Co₂Sc₃F₁₅ (P2/m) was studied in r2SCAN+U, where its net magnetization equals 0.00 μ_B/atom.
Within DFT-r2SCAN, Zr₂Cu (P6₃/mmc) is found to have a volume per atom of 19.3 A^3/atom. Experiment gives Zr2Cu (I4/mmm) a volume of 19.33 Å³/atom (diffraction).
Fe₃Cl₇ (P1) was studied in r2SCAN+U+rVV10, where its ρ equals 3.10 g cm⁻³ and its formation energy with respect to competing phases equals 22 meV/atom.
Within DFT-r2SCAN, LiGa₂F₇ (C222) is found to have a volume per atom of 12.1 A^3/atom.
Cs₄BaBr₆ (R3̄c) was studied in r2SCAN+rVV10, where its ΔEf equals -2.15 eV per atom.
Within r2SCAN+rVV10, NaVF₄ (I4₁md) is found to have a net magnetization of 0.00 μ_B/atom.
NaLaCrRuO₆ (P2₁) was studied in r2SCAN+U, where its net magnetization equals 0.00 μ_B/atom.
Within DFT-r2SCAN, Ta₂FeB₂ (P4/mbm) is found to have a shear modulus G of 183 GPa and a modulus of elasticity in tension of 448 GPa.
Within r2SCAN+rVV10, PdPt₂Cl₆ (P1̄) is found to have a ρ of 5.77 g cm⁻³, a formation energy with respect to competing phases of 15 meV/atom and a cohesive energy (E_coh) of 3.36 eV per atom.
Within r2SCAN+U, ZnNi₂(BO₃)₂ (Pnnm) is found to have a calculated direct band gap of 3.83 eV.
Within DFT-r2SCAN, Tl2SnTeO6 (P-31c) is found to have a Tl-s weight at the VB edge of 48 %.
Within DFT-PBEsol, Ti₅Sb₃ (P6₃/mcm) is found to have a ΔEf of -0.54 eV per atom.
SrCu₂As₂ (I4/mmm) was studied in DFT-r2SCAN, where its volume per atom equals 18.9 A^3/atom.
Within DFT-PBE, CrPS₃ (P6₃) is found to have a volume per atom of 19.6 A^3/atom.
Within r2SCAN+D4, 1T-PtS2 (P-3m1) is found to have a ΔEf of -0.45 eV per atom. Experiment gives PtS2 (P-3m1) a formation enthalpy of -26.64 kcal/mol, or -0.3851 eV/atom (298 K).
Li₂Si₂O₅ (Ccc2) was studied in r2SCAN+U+rVV10, where its volume per atom equals 11.2 A^3/atom. When it is measured, the volume is 11.23 Å³/atom (293 K, diffraction).